First-principles data

Ra3FeO5 (I4/mcm, No. 140) by DFT-r2SCAN -> computed minimum direct energy gap 0.37 eV
Na2CrF4 (P21/c, No. 14) by r2SCAN+rVV10 -> largest atom-resolved magnetic moment 3.06 Bohr magnetons, μ_0M_s 0.54 T, energy by which FM order is favored over the best competing order 1 meV per magnetic atom
LaHgGa (P63/mmc, No. 194) by DFT-PBEsol -> volume per atom 24.4 Å³ per atom
AgZn2InS4 (I-4, No. 82) by r2SCANh -> magnetic moment per atom 0.00 μ_B/atom
BaSrPI (P21/m, No. 11) by DFT-r2SCAN -> formation energy -1.69 eV/atom
CsDyZnSe3 (Cmcm) by DFT-r2SCAN -> volume per atom 30.5 Å³ per atom [measured: volume 29.59 Å³/atom (153 K, diffraction)]
Fr2NiCl4 (Cmcm) by r2SCAN+U -> magnetic moment per atom 0.00 μ_B/atom
PbC8Bi (Pmmm, No. 47) by r2SCAN+rVV10 (remark: the magnetic order is undecided) -> largest atom-resolved magnetic moment 0.19 Bohr magnetons, μ_0M_s 0.00 T, absolute spin polarisation at the Fermi level 0.0 %, energy by which FM order is favored over the best competing order -3.5 meV per magnetic atom